Simulation summary

CaBaHf2O6 (space group P4/mmm)
functional: PBE
remark: doubtful
hole mass (harmonic mean over directions): 1.257 m_e

ScInO3 (space group R3c)
functional: PBE
mean electron mass: 0.40 m_e

MoRu2Al (space group Fm-3m), at p = 6 GPa
functional: PBEsol
density of states within about 0.2 eV of the Fermi level: 0.858 states/eV per atom
mean Fermi velocity: 2.616 10⁵ m/s

Mg10CdPb (space group P-62m)
functional: PBEsol
lattice constant a: 5.512 Å
lattice constant c: 10.28 Å
density: 3.455 g/cm³
mean distance to the nearest neighbour: 3.126 Å

WO2 (space group P6_3/mmc)
functional: rVV10
volume: 11.8 Å³/atom
lab value: WO2 (P21/c): volume 11.09 Å³/atom (diffraction)

WSeTe (space group Amm2)
functional: PET-OMAD-S (machine-learned potential)
remark: doubtful: it includes the strain energy of another functional's geometry
energy relative to the Pnnm order: 19.18 meV/atom

Pb2NiN2 (space group I4/mmm), at p = 4 GPa
functional: rev-vdW-DF2
change in volume: -6.561 %

CsCl-type TlI (space group Pm-3m)
functional: LDA
bulk modulus: 28 GPa
lab value: TlI (Cmcm): bulk modulus 17.1 GPa

bcc Ru, at p = 4 GPa
functional: PBE
volume: 14.0 Å³/atom
lab value: Ru (P63/mmc) at ambient pressure: volume 13.55 Å³/atom (diffraction)

Al
functional: PBE
density of states within about 0.2 eV of the Fermi level: 0.388 states/eV per atom
mean Fermi velocity: 14.99 10⁵ m/s

Cs2PbSe3 (space group Cmcm), constrained to the Cs2PbS3 lattice
functional: HSE06
calculated band gap: 0.00 eV

In2GaPSb2 (space group I-4m2)
functional: PBEsol
energy of formation: -0.10 eV/atom

Ag2Cu3InSn2 (space group Pm)
functional: PBE
lattice constant a: 5.172 Å
lattice constant b: 4.396 Å
lattice constant c: 6.737 Å
density: 8.378 g/cm³
mean distance to the nearest neighbour: 2.706 Å
β of the conventional cell: 101.0 °

InGaAl2P4 (space group Cm), -4.5% biaxial strain in the (001) plane
functional: PBEsol
volume: 20.4 Å³/atom

HgZnS2 (space group P3m1), +1% biaxial strain in the (10-10) plane, other dimensions held
functional: PBEsol
lowest optical phonon at the zone centre (negative if imaginary): 41.59 cm⁻¹

MgZn2O3 (space group Cm), +1% biaxial strain parallel to (010)
functional: PBE
longest distance from O to its first shell of neighbours: 2.029 Å
strain normal to the (010) plane: -0.984 %

TlGaBi2 (space group P4/mmm)
functional: revPBE
density of states within about 0.2 eV of the Fermi level: 0.498 states/eV per atom

CaCdF4 (space group P4/mmm), +1.6% biaxial strain parallel to (100)
functional: PET-OMAD-S+D3(BJ) (machine-learned potential)
energy relative to the unstrained cell: 2.889 meV/atom
mean in-plane stress, positive in tension: 2.194 GPa

PtTe2 (space group P-3m1)
functional: rev-vdW-DF2
bulk modulus: 61 GPa

PbC3O8 (space group Cmmm)
functional: PBE
density: 4.950 g/cm³
mean distance to the nearest neighbour: 1.570 Å
lattice constant a: 4.871 Å
lattice constant b: 6.229 Å
lattice constant c: 8.209 Å
mean distance from the C site to its 6 nearest neighbours: 1.843 Å

CoPt (space group Pm-3m), constrained to the CoFe lattice
functional: PBEsol
mean distance to the nearest neighbour: 2.433 Å
mean distance from the Pt site to its 8 nearest neighbours: 2.433 Å

ScInAlN3 (space group P3m1), -0.75% uniaxial strain along [11-20]
functional: r²SCAN
hole mass (harmonic mean over directions): 0.861 m_e
energy relative to the unstrained cell: 0.638 meV/atom
uniaxial stress, positive in tension: -2.552 GPa

NaAgClBr (space group R3m), +1% biaxial strain parallel to (0001)
functional: HSE06@PBE
calculated band gap: 3.54 eV

SrCd2As2 (space group P-3m1), +2.4% biaxial strain parallel to (0001)
functional: PBEsol
lowest optical phonon at the zone centre (negative if imaginary): 57.57 cm⁻¹

TiSi4C5 (space group R3m)
functional: PET-MAD-S 1.6 (machine-learned potential)
elastic constant C44: 95.18 GPa
Poisson's ratio (Hill average): 0.220
longitudinal speed of sound in a polycrystal: 10.61 km/s
transverse speed of sound in a polycrystal: 6.357 km/s
elastic Debye temperature: 945.0 K

Ba2BiTaO6 (space group P4/mmm), at p = 16 GPa
functional: TPSS
volume: 14.5 Å³/atom

Bi2AsSb3Se4Te5, 2D sheet, uniaxial strain of -1.2% parallel to the shortest primitive vector
functional: LDA
energy relative to the unstrained cell: 0.913 meV/atom
uniaxial stress, positive in tension: -0.847 N/m

MgGeO2 (space group Cmc2_1), uniaxial strain ∥ [010]: +1.5%
functional: rev-vdW-DF2
longest distance from Ge to its first shell of neighbours: 2.195 Å
mean transverse strain: -0.394 %

MgGeHf2O6 (space group R3)
functional: TPSS
remark: doubtful: it includes the strain energy of another functional's geometry
energy of formation: -2.82 eV/atom

Mg3GaAlO6 (space group R3m)
functional: PBE
remark: doubtful
hole mass (harmonic mean over directions): 3.401 m_e

4H-Ge (space group P63/mmc)
functional: PET-OMAD-S (machine-learned potential)
remark: without LO-TO splitting
top optical phonon: 284 cm-1
lab value: Ge (Fd-3m): highest zone-centre phonon 301 cm⁻¹ (Raman spectroscopy)

BeZnTe2 (space group P3m1)
functional: GLLB-SC
mean electron mass: 0.35 m_e